## EuTe in Fm-3m, (001) surface, 15.9 Å film
PBEsol results
work function: 3.09 eV
experimental value: EuTe (Fm-3m): work function 3.6 eV

## GaInPt in F-43m, (110) facet, film thickness 6.5 Å
revPBE results
work function: 4.11 eV

## Al4CuRu in I422, (100) facet, film thickness 11.9 Å
PBEsol results
work function: 4.17 eV

## AlSc2 in P6_3/mmc, (10-10) facet, film thickness 8.4 Å
PBEsol results
work function: 3.68 eV

## WTiCN in P3m1, (11-20) facet, film thickness 5.7 Å
PBEsol results
work function: 4.16 eV

## rock-salt NbC, (001) facet, film thickness 4.4 Å
PBE results
work function: 3.36 eV
experimental value: NbC (Fm-3m): work function 3.8 eV

## NbAlN2 in R-3m, (11-20) facet, film thickness 4.3 Å
LDA results
work function: 4.15 eV

## TiSnS4 in P2/m, sheet, 1 layer
rVV10 results
remark: doubtful
work function: 6.43 eV

## 4H-NbSe2, freestanding sheet, 1 monolayer
PBE+D3(BJ) results
work function: 5.50 eV
experimental value: NbSe2 (P63/mmc): work function 5.9 eV

## IrTiO4, (100) surface slab, ~10 Å thick ({110} of the parent tetragonal lattice), outermost O replaced by Se
PBEsol results
work function: 5.76 eV

## WNbSe4, freestanding sheet
r2SCAN+rVV10 results
work function: 5.54 eV

## Mo2CoS4 in C2/m, (001) surface, 10.8 Å film
PBE results
work function: 5.16 eV

## MoTiSe4 in Pmma, freestanding sheet, 4-layer-thick film
PBE+D3(BJ) results
work function: 5.56 eV

## Sn2CuAu in Pnnm, (001) facet, film thickness 8.8 Å
optB88-vdW results
work function: 4.65 eV

## Ta2NbGe6 in C222, (001) surface, 20.4 Å film
PBEsol results
work function: 4.47 eV

## TiZrTe4 in P2/m, freestanding sheet, 2-layer-thick film
PBE+D3(BJ) results
work function: 4.88 eV

## α-ZrSi in Pnma, (100) surface, 3.5 Å film
PBEsol results
work function: 3.11 eV

## rock-salt InN in Fm-3m, (110) surface, 11.5 Å film
PBEsol results
work function: 4.53 eV

## Ta2WMoN4 in Cm, (010) surface, 7.6 Å film
PBEsol results
work function: 3.96 eV

## Bi2Te3, Br substitutional on Te (3-fold site) in a sheet, 16.7% Br substitution
WC results
remark: doubtful
work function: 4.25 eV

## NbWS4, sheet
r2SCAN results
work function: 6.01 eV

## PtSmSi3 in I4mm, (100) facet, film thickness 4.3 Å
PBE results
work function: 4.30 eV

## CsCl-type RhMg, (110) facet, film thickness 13.1 Å
PBE results
work function: 4.26 eV

## VSe2 in P-3m1, freestanding sheet, 1 monolayer
PBE+D3(BJ) results
remark: not the ground state
work function: 4.96 eV
experimental value: VSe2 (P-3m1): work function 5 eV (film, 1 layer, 300 K, synchrotron photoemission)

## Tl2O, neutral Tl vacancy in a sheet, calculated in a cell of 36 atoms
r2SCAN results
work function: 4.96 eV

## FeSi-type RuSi in P213, (001) surface, 9.3 Å film
LDA results
work function: 4.89 eV

## CoFeSeTe in Pmm2, freestanding sheet, 4-layer-thick film
rev-vdW-DF2 results
remark: doubtful
work function: 4.03 eV

## In, (10-11) film, about 12 Å thick, with Sn for the outermost In
PW91 results
work function: 4.08 eV

## PtMo, (100) surface slab, ~9 Å thick ({0001} of the parent hexagonal lattice), outermost Mo replaced by Ti
PBEsol results
work function: 4.72 eV

## ε-FeSi in P2_13, (001) facet, film thickness 6.6 Å
rev-vdW-DF2 results
remark: doubtful
work function: 4.82 eV

## Ni2YB2C in I4/mmm, (100) facet, film thickness 7.1 Å
PBE results
work function: 4.09 eV

## hcp Cu, (10-10) facet, film thickness 10.9 Å
r2SCAN results
work function: 4.70 eV
experimental value: Cu (Fm-3m): work function 4.5 eV (approximate value)